compound & space group & system & method & result & experimental value \\
\hline
In$_4$BAs$_2$Sb$_3$ & Cm & - & PET-OMat-S+D3(BJ) (machine-learned potential) & isotropic shear modulus μ (Hill approximation) 25.19 GPa; isotropic Young's modulus in the Voigt–Reuss–Hill (VRH) scheme 65.35 GPa; ν$_{VRH}$ 0.297; Vickers hardness predicted by an empirical model 3.804 GPa; longitudinal wave velocity of the polycrystalline aggregate 3.893 km/s; shear sound speed (polycrystalline) 2.091 km/s & - \\
monoclinic HfNbO4 & Pc & - & MACE-MPA-0 (machine-learned potential) & isotropic shear modulus μ (Hill approximation) 68.52 GPa; isotropic Young's modulus in the Voigt–Reuss–Hill (VRH) scheme 184.5 GPa; ν$_{VRH}$ 0.346; longitudinal wave velocity of the polycrystalline aggregate 6.009 km/s; shear sound speed (polycrystalline) 2.915 km/s; θ$_D$^el 431.9 K & - \\
Cd2SSe & P-4m2 & - & PBE & isotropic shear modulus μ (Hill approximation) 16.01 GPa; isotropic Young's modulus in the Voigt–Reuss–Hill (VRH) scheme 43.34 GPa; elastic stiffness coefficient c$_{11}$ 76.06 GPa; elastic stiffness coefficient c$_{12}$ 28.68 GPa; elastic stiffness coefficient c$_{13}$ 43.13 GPa & - \\
RuCuAl$_4$ & I422 & - & SevenNet-l3i5 (machine-learned potential) & isotropic shear modulus μ (Hill approximation) 25.40 GPa; isotropic Young's modulus in the Voigt–Reuss–Hill (VRH) scheme 70.57 GPa; elastic stiffness coefficient c$_{11}$ 139.7 GPa; elastic stiffness coefficient c$_{12}$ 117.2 GPa; elastic stiffness coefficient c$_{13}$ 80.81 GPa; elastic stiffness coefficient c$_{33}$ 128.0 GPa & - \\
Sr$_2$MnNiO$_6$ & P4/mmm & - & SevenNet-l3i5 (machine-learned potential) & isotropic shear modulus μ (Hill approximation) 55.12 GPa; isotropic Young's modulus in the Voigt–Reuss–Hill (VRH) scheme 142.8 GPa; elastic stiffness coefficient c$_{11}$ 184.3 GPa; elastic stiffness coefficient c$_{12}$ 88.85 GPa; elastic stiffness coefficient c$_{13}$ 82.90 GPa; elastic stiffness coefficient c$_{33}$ 169.0 GPa & - \\
HgCdSeTe & R3m & - & Stillinger-Weber (force field) & isotropic shear modulus μ (Hill approximation) 20.34 GPa; isotropic Young's modulus in the Voigt–Reuss–Hill (VRH) scheme 53.32 GPa; elastic stiffness coefficient c$_{11}$ 75.17 GPa; elastic stiffness coefficient c$_{12}$ 32.44 GPa; elastic stiffness coefficient c$_{13}$ 31.49 GPa; elastic stiffness coefficient c$_{33}$ 80.98 GPa & - \\
AgAlTe$_2$ & R3m & - & MACE-MPA-0 (machine-learned potential) & isotropic shear modulus μ (Hill approximation) 8.64 GPa; isotropic Young's modulus in the Voigt–Reuss–Hill (VRH) scheme 23.97 GPa; elastic stiffness coefficient c$_{11}$ 45.05 GPa; elastic stiffness coefficient c$_{12}$ 28.58 GPa; elastic stiffness coefficient c$_{13}$ 27.03 GPa; elastic stiffness coefficient c$_{33}$ 66.41 GPa & - \\
Ag$_2$CuSn & P2$_1$/m & - & PET-OMAD-S (machine-learned potential) & isotropic shear modulus μ (Hill approximation) 27.67 GPa; isotropic Young's modulus in the Voigt–Reuss–Hill (VRH) scheme 76.01 GPa & - \\
In$_2$AlP$_3$ & P3m1 & on the lattice of In2AlAs3 & LDA & isotropic shear modulus μ (Hill approximation) 35.66 GPa; isotropic Young's modulus in the Voigt–Reuss–Hill (VRH) scheme 84.92 GPa; elastic stiffness coefficient c$_{11}$ 97.66 GPa; elastic stiffness coefficient c$_{12}$ 22.46 GPa; elastic stiffness coefficient c$_{13}$ 16.09 GPa & - \\
ZnSnPSb & I2$_1$2$_1$2$_1$ & on the lattice of ZnSnPAs & MACE-MPA-0+D3(BJ) (machine-learned potential) & isotropic shear modulus μ (Hill approximation) 17.00 GPa; isotropic Young's modulus in the Voigt–Reuss–Hill (VRH) scheme 48.07 GPa; ν$_{VRH}$ 0.414; longitudinal wave velocity of the polycrystalline aggregate 4.438 km/s; shear sound speed (polycrystalline) 1.703 km/s; θ$_D$^el 199.8 K & - \\
InGaPBi & R3m & - & PET-OMat-S (machine-learned potential) & isotropic shear modulus μ (Hill approximation) 23.97 GPa; isotropic Young's modulus in the Voigt–Reuss–Hill (VRH) scheme 60.83 GPa; elastic stiffness coefficient c$_{11}$ 83.08 GPa; elastic stiffness coefficient c$_{12}$ 29.23 GPa; elastic stiffness coefficient c$_{13}$ 19.82 GPa; elastic stiffness coefficient c$_{33}$ 91.13 GPa & - \\
AgCuIn & R3m & - & PET-OMAD-S (machine-learned potential) & isotropic shear modulus μ (Hill approximation) 28.36 GPa; isotropic Young's modulus in the Voigt–Reuss–Hill (VRH) scheme 77.03 GPa; elastic stiffness coefficient c$_{11}$ 111.2 GPa; elastic stiffness coefficient c$_{12}$ 70.75 GPa; elastic stiffness coefficient c$_{13}$ 77.46 GPa; elastic stiffness coefficient c$_{33}$ 153.7 GPa & - \\
rutile SnO2 & P42/mnm & started as rutile & MACE-MPA-0 (machine-learned potential) & isotropic shear modulus μ (Hill approximation) 84.54 GPa; isotropic Young's modulus in the Voigt–Reuss–Hill (VRH) scheme 218.2 GPa; elastic stiffness coefficient c$_{11}$ 218.8 GPa; elastic stiffness coefficient c$_{12}$ 139.3 GPa; elastic stiffness coefficient c$_{13}$ 130.1 GPa; elastic stiffness coefficient c$_{33}$ 355.1 GPa & shear modulus = 101 GPa (single crystal, Voigt-Reuss-Hill average of ultrasonic elastic constants), Young's modulus = 236 GPa (298 K), C11 = 261.7 GPa (cassiterite (rutile structure), 298 K), C12 = 177.2 GPa (cassiterite (rutile structure), 298 K), C13 = 155.5 GPa (single crystal), C33 = 449.6 GPa (cassiterite (rutile structure), 298 K) \\
ZnSnO$_3$ & Cm & - & MACE-MPA-0 (machine-learned potential) & isotropic shear modulus μ (Hill approximation) 33.80 GPa; isotropic Young's modulus in the Voigt–Reuss–Hill (VRH) scheme 90.93 GPa; ν$_{VRH}$ 0.345; longitudinal wave velocity of the polycrystalline aggregate 4.929 km/s; shear sound speed (polycrystalline) 2.398 km/s; θ$_D$^el 340.1 K & - \\
TaW$_3$ & Ama2 & - & EAM (force field) & isotropic shear modulus μ (Hill approximation) 110.1 GPa; isotropic Young's modulus in the Voigt–Reuss–Hill (VRH) scheme 286.7 GPa & - \\
Co$_3$Cu$_4$ & R$\bar{3}$m & - & MEAM (force field) & isotropic shear modulus μ (Hill approximation) 63.41 GPa; isotropic Young's modulus in the Voigt–Reuss–Hill (VRH) scheme 170.9 GPa; elastic stiffness coefficient c$_{11}$ 289.7 GPa; elastic stiffness coefficient c$_{12}$ 139.6 GPa; elastic stiffness coefficient c$_{13}$ 135.8 GPa; elastic stiffness coefficient c$_{33}$ 278.4 GPa & - \\
FeCo$_5$Pd$_2$ & P3m1 & - & MACE-MPA-0 (machine-learned potential) & isotropic shear modulus μ (Hill approximation) 64.45 GPa; isotropic Young's modulus in the Voigt–Reuss–Hill (VRH) scheme 171.8 GPa; elastic stiffness coefficient c$_{11}$ 282.0 GPa; elastic stiffness coefficient c$_{12}$ 141.3 GPa; elastic stiffness coefficient c$_{13}$ 102.4 GPa; elastic stiffness coefficient c$_{33}$ 291.6 GPa & - \\
In$_3$GaTe$_4$ & P3m1 & - & PET-OMAD-S+D3(BJ) (machine-learned potential) & isotropic shear modulus μ (Hill approximation) 15.43 GPa; isotropic Young's modulus in the Voigt–Reuss–Hill (VRH) scheme 39.63 GPa; elastic stiffness coefficient c$_{11}$ 56.57 GPa; elastic stiffness coefficient c$_{12}$ 21.73 GPa; elastic stiffness coefficient c$_{13}$ 15.65 GPa; elastic stiffness coefficient c$_{33}$ 56.23 GPa & - \\
Na$_6$S$_5$O & P3 & - & MACE-MPA-0 (machine-learned potential) & isotropic shear modulus μ (Hill approximation) 12.21 GPa; isotropic Young's modulus in the Voigt–Reuss–Hill (VRH) scheme 31.80 GPa; elastic stiffness coefficient c$_{11}$ 47.99 GPa; elastic stiffness coefficient c$_{12}$ 23.19 GPa; elastic stiffness coefficient c$_{13}$ 12.15 GPa; elastic stiffness coefficient c$_{33}$ 51.41 GPa & - \\
CuTi4AlSe8 & F-43m & - & PET-OMat-S (machine-learned potential) & isotropic shear modulus μ (Hill approximation) 30.78 GPa; isotropic Young's modulus in the Voigt–Reuss–Hill (VRH) scheme 80.79 GPa; elastic stiffness coefficient c$_{11}$ 106.1 GPa; elastic stiffness coefficient c$_{12}$ 54.52 GPa; elastic stiffness coefficient c$_{44}$ 34.66 GPa & - \\
VTaO4 & Pnc2 & - & PET-OMat-S (machine-learned potential) & isotropic shear modulus μ (Hill approximation) 80.89 GPa; isotropic Young's modulus in the Voigt–Reuss–Hill (VRH) scheme 212.8 GPa; ν$_{VRH}$ 0.316; longitudinal wave velocity of the polycrystalline aggregate 6.464 km/s; shear sound speed (polycrystalline) 3.355 km/s; θ$_D$^el 496.8 K & - \\
BePbAs$_2$ & R3m & - & PET-MAD-S 1.6 (machine-learned potential) & isotropic shear modulus μ (Hill approximation) 34.39 GPa; isotropic Young's modulus in the Voigt–Reuss–Hill (VRH) scheme 85.89 GPa; elastic stiffness coefficient c$_{11}$ 105.4 GPa; elastic stiffness coefficient c$_{12}$ 29.91 GPa; elastic stiffness coefficient c$_{13}$ 29.73 GPa; elastic stiffness coefficient c$_{33}$ 124.4 GPa & - \\
B1 InN & - & - & PBE & isotropic shear modulus μ (Hill approximation) 95.15 GPa; isotropic Young's modulus in the Voigt–Reuss–Hill (VRH) scheme 238.6 GPa; elastic stiffness coefficient c$_{11}$ 252.2 GPa; elastic stiffness coefficient c$_{12}$ 116.0 GPa; elastic stiffness coefficient c$_{44}$ 119.1 GPa; ν$_{VRH}$ 0.254 & - \\
face-centered cubic Ru & - & - & MACE-MPA-0 (machine-learned potential) & isotropic shear modulus μ (Hill approximation) 214.7 GPa; isotropic Young's modulus in the Voigt–Reuss–Hill (VRH) scheme 527.0 GPa; elastic stiffness coefficient c$_{11}$ 524.3 GPa; elastic stiffness coefficient c$_{12}$ 220.5 GPa; elastic stiffness coefficient c$_{44}$ 270.9 GPa; ν$_{VRH}$ 0.227 & Ru (P63/mmc): shear modulus = 172.6 GPa; Ru (hcp, P63/mmc): Young's modulus = 414 GPa (293 K, static), Poisson's ratio = 0.25 \\